Computed values

[r2SCAN] Nb3WTe6S2, 2D form: ΔEf = -0.6 eV per atom
[PBEsol] ordered PtSe1.5S0.5, 2D form: ΔEf = -0.4 eV per atom
[RPBE] InAlO3 in R32, No. 155: ΔEf = -2.1 eV per atom
[PBE] ordered In0.75Ga0.25S, 2D form: ΔEf = -0.6 eV per atom
[rSCAN] ferroelectric LiTaO3 in R3c, No. 161 (remark: doubtful: it includes the strain energy of another functional's geometry): ΔEf = -3.0 eV per atom [measured: formation enthalpy -1419.2 kJ/mol (hexagonal, 298 K)]
[SevenNet-l3i5+D3(BJ) (machine-learned potential)] BaPbF2ClI in Pm, No. 6: ΔEf = -2.5 eV per atom
[PET-OMat-S (machine-learned potential)] ordered Mo0.75W0.25Te2, 2D form: ΔEf = -0.2 eV per atom
[optB86b-vdW] Sc2GeSiO7 in Cm, No. 8 (remark: doubtful: it includes the strain energy of another functional's geometry): ΔEf = -3.0 eV per atom
[SevenNet-l3i5 (machine-learned potential)] NaBaBi in P-62m, No. 189: ΔEf = -0.8 eV per atom
[SevenNet-l3i5 (machine-learned potential)] Ge2BiSbTe5 in Cm, No. 8: ΔEf = -0.1 eV per atom
[SevenNet-0 (machine-learned potential)] ZnSiO3 in C2/m: ΔEf = -2.1 eV per atom [measured: ZnSiO3 (phase not stated): formation enthalpy -1260 kJ/mol (298 K)]
[r2SCAN] Ge5Si7 in P3m1, No. 156: ΔEf = 0.0 eV per atom
[PBE] Pt4Si3Ge in Pm (remark: doubtful: it includes the strain energy of another functional's geometry): ΔEf = -0.6 eV per atom
[r2SCAN] ordered Al4.5In1.5S7 in Pm, No. 6 (remark: doubtful: it includes the strain energy of another functional's geometry): ΔEf = -0.9 eV per atom
[PBE] Zr4O4TeS3 in R3, No. 146: ΔEf = -2.3 eV per atom
[PBEsol] LiH2N in Fddd, No. 70: ΔEf = -0.6 eV per atom [measured: LiH2N (I-4): formation enthalpy -179.5 kJ/mol (powder, 298.15 K, National Bureau of Standards selected thermochemical value)]